When tetragonal lead bromide iodide (PbIBr) (P4/nmm) is calculated with GW (G0W0 from PBE), the calculated lowest direct band-gap energy E_dir is 2.597 eV.
When an isolated sheet of tin(II) telluride (SnTe) is calculated with HSE, the calculated lowest direct band-gap energy E_dir is 0.844 eV.
We ran GGA-PBE on Sr2BiAsO6 (I4/m) (-3% biaxial strain in the (001) plane) and found that its calculated lowest direct band-gap energy E_dir is 2.453 eV.
When MgCdZn2S4 (Cm) is calculated with HSE06@PBE, the calculated lowest direct band-gap energy E_dir is 3.081 eV.
When orthorhombic ordered Hf0.25Ti0.75O2 (Immm) is calculated with r²SCAN, the calculated lowest direct band-gap energy E_dir is 2.510 eV.
We ran HSE06@PBE on orthorhombic ordered Ge0.125Si0.875 (Pmm2) and found that its calculated lowest direct band-gap energy E_dir is 1.220 eV.
We ran GW (G0W0 from PBE) on KSnP (P63mc) (on the lattice of KSnAs) and found that its calculated lowest direct band-gap energy E_dir is 0.758 eV.
We ran GGA-PBEsol on MgHgZnTe3 (P3m1) (-1.5% biaxial strain in the (0001) plane) and found that its calculated lowest direct band-gap energy E_dir is 0.295 eV.
We ran GGA-PBEsol on rutile magnesium fluoride (P4_2/mnm) and found that its calculated lowest direct band-gap energy E_dir is 6.915 eV. As measured, it has a band gap of 12.0 eV.
We ran HSE03 on rhombohedral ordered InGa0.5Al0.5O3 (R3) (biaxially strained by +4.5% in the (10-10) plane) and found that its calculated lowest direct band-gap energy E_dir is 3.086 eV.
When tetragonal GaSc2N3 (I4/mmm) is calculated with SCAN, the calculated lowest direct band-gap energy E_dir is 0.922 eV.
We ran HSE06@PBE on KSbP2O8 (R-3) and found that its calculated lowest direct band-gap energy E_dir is 4.929 eV.
When monoclinic yttrium niobate (YNbO4) (P2_1) (at 3 gigapascals) is calculated with GGA-PBE, the calculated lowest direct band-gap energy E_dir is 2.762 eV. When YNbO4 (C2/c) at ambient pressure is measured, the band gap is 4.1 eV (powder, absorption edge and luminescence excitation).
We ran HSE06@PBE on Y3TlZnP4 (P-43m) (at 1 GPa) and found that its calculated lowest direct band-gap energy E_dir is 2.236 eV.
When cubic germanium difluoride (GeF2) (Fm-3m) is calculated with HSE06@PBE, the calculated lowest direct band-gap energy E_dir is 5.478 eV.
We ran HSE on SnO2 (P3121) and found that its calculated lowest direct band-gap energy E_dir is 3.487 eV. Experiment gives SnO2 (P42/mnm) a band gap of 3.7 eV (n-type).